First-principles data

Formula & Symmetry & System & measured & Functional & Remark & Volume per atom [Å3/atom] \\
\hline
TiGeSi & Imm2 & - & - & HSE & - & 15 \\
Zr2AuAg & Pmmm & - & - & r²SCAN & - & 20 \\
Na$_2$SnGeCl$_6$ & R3 & -1.5% uniaxial strain along [1-100] & - & PET-OMat-S (machine-learned potential) & - & 31 \\
InAsS$_4$ & I$\bar{4}$ & - & - & PET-OMat-S (machine-learned potential) & - & 28 \\
Ba3CaFe2O9 & P-3m1 & - & - & r²SCAN & - & 13 \\
VRuCuAu & Pmmm & - & - & PET-OMat-S (machine-learned potential) & - & 14 \\
W$_4$Mo$_3$ & R$\bar{3}$m & - & - & r2SCAN+D3(BJ)+SOC & - & 16 \\
Mn$_4$CoPd & P4/mmm & - & - & r²SCAN & doubtful: it relaxed to a cell whose proportions differ from the given one's by over 8% & 15 \\
hcp Ru & P63/mmc & -1.5% uniaxial strain along [0001] & unstrained Ru (P63/mmc): volume 13.57 Å³/atom (diffraction) & r²SCAN & - & 13 \\
SnB & R3m & - & - & r²SCAN & - & 17 \\
Be1 S1 Se1 Te1 Zn2 & Cm, No. 8 & - & - & GGA-PBEsol & - & 21 \\
PbSiGe2 & C2/m & +1% uniaxial strain along [010] & - & PET-OMat-S (machine-learned potential) & - & 27 \\
BeNa$_2$SiSe$_4$ & I$\bar{4}$ & - & - & LDA & - & 22 \\
Mg$_2$NbPd$_3$ & P4/mmm & +1% biaxial strain in the (100) plane & - & vdW-DF & - & 17 \\
Ag2GaAl2 & P-3m1 & - & - & SevenNet-l3i5 (machine-learned potential) & - & 19 \\
Mg$_4$Mn$_4$Sn$_3$Ge & I4mm & - & - & GGA-PBEsol & - & 18 \\
AuCu & I4$_1$/amd & - & AuCu (P4/mmm): volume 14.39 Å³/atom (diffraction) & LDA & - & 14 \\
KAlSe$_2$ & C2 & - & - & vdW-DF3-opt2 & - & 33 \\
Mo$_5$Pt & Cmmm & - & - & r²SCAN & - & 16 \\
GaAl2As3 & Imm2 & at 4 GPa & - & GGA-PBEsol & - & 22 \\
Ta$_2$O$_5$ & C2/m & - & Ta2O5 (Pmmm): volume 12.73 Å³/atom (diffraction) & GGA-PBEsol & doubtful & 18 \\
NbPt$_3$ & Pm$\bar{3}$m & - & NbPt3 (P21/m): volume 15.35 Å³/atom (diffraction) & HSE & - & 16 \\
ZrRu$_4$Si$_3$ & P4/mmm & - & - & MACE-MPA-0 (machine-learned potential) & - & 14 \\
famatinite (Cu$_3$SbS$_4$) & - & - & volume 19.49 Å³/atom (diffraction) & SevenNet-l3i5 (machine-learned potential) & - & 20 \\
TaMo$_2$Cu$_6$Al$_3$ & Cmmm & - & - & HSE & - & 13 \\
Ca$_2$MgN$_2$ & C2/m & -0.5% biaxial strain in the (001) plane & - & HSE & - & 17 \\
Pt$_2$AgGa & P4/mmm & - & - & SevenNet-l3i5 (machine-learned potential) & - & 16 \\
Hf$_2$ZrSSe$_5$ & Cm & +2% biaxial strain in the (001) plane & - & HSE06+D3 & - & 26 \\
TaMoSi & P$\bar{6}$2m & - & - & MS2 & - & 15 \\
B$_5$N$_4$P & Imm2 & - & - & PET-OMat-S (machine-learned potential) & - & 7 \\
Fe3Ge & Pm-3m & -2% uniaxial strain along [111] & unstrained Fe3Ge (P63/mmc): volume 12.21 Å³/atom (diffraction) & HSE & - & 13 \\
Sr$_2$HfAlO$_6$ & Fm$\bar{3}$m & - & - & LDA & - & 12 \\